ordered CsSn2.5Si1.5B8N8F12 [No. 1] | HSE06 hybrid DFT | V/N 16 Å3/atom
Ag1 Cs1 In2 Te4 [No. 15] | r2SCAN+rVV10 | V/N 38 Å3/atom
CaGeSI [P-3m1] | r2SCAN+rVV10 | V/N 30 Å3/atom
Ru3 Si1 Te1 Zr2 [No. 160] | revTPSS | V/N 17 Å3/atom
Ca3 La1 O4 [No. 221] | r2SCAN meta-GGA | V/N 15 Å3/atom
Si2 V5 W1 [No. 31] | r2SCAN meta-GGA | V/N 13 Å3/atom
RuIn3 [P42/mnm] | r2SCAN meta-GGA | V/N 22 Å3/atom
LaIr3B2 [P6/mmm] | HSE06 hybrid DFT | V/N 14 Å3/atom [measured: volume = 13.82 Å³/atom (diffraction)]
W5MoO12 [P212121] | r2SCAN+U | V/N 11 Å3/atom
As1 Er3 S1 Se1 [No. 44] | r2SCAN+rVV10 | V/N 22 Å3/atom
K2SrBeI4Br2 [Cmc21] | r2SCAN meta-GGA | V/N 41 Å3/atom
B3 BeTe | r2SCAN meta-GGA | V/N 23 Å3/atom
BeSi2 [Cmcm] | r2SCAN meta-GGA | V/N 16 Å3/atom
ordered BeGe0.5Si0.5P2 [No. 7] | r2SCAN meta-GGA | V/N 17 Å3/atom
Ag3 Na1 Ni1 O6 Pb1 [No. 149] | r2SCAN+U | V/N 14 Å3/atom
C12 Ge2 Y3 [No. 164] | rev-vdW-DF2 | V/N 13 Å3/atom
Nb2RuB2 [P4/mnc] | HSE06 hybrid DFT | V/N 12 Å3/atom
Au4 Mg1 Y1 [No. 216] | r2SCAN meta-GGA | V/N 20 Å3/atom
Ba1 F2 O6 S2 [No. 164] | r2SCAN meta-GGA | V/N 17 Å3/atom
ordered Sn0.5Si0.5 [No. 186] | HSE06 hybrid DFT | V/N 27 Å3/atom
SrPoSe3 [Pnma] | vdW-DF-cx | V/N 29 Å3/atom
CaGe(BF4)Cl3 [R-3] | r2SCAN+rVV10 | V/N 21 Å3/atom
Na4CaCd12In12 [I-43m] | r2SCAN meta-GGA | V/N 24 Å3/atom
K2 O3 Sn2 [No. 59] | r2SCAN+rVV10 | V/N 20 Å3/atom [measured: K2 O3 Sn2 (R-3m): volume = 21.28 Å³/atom (diffraction)]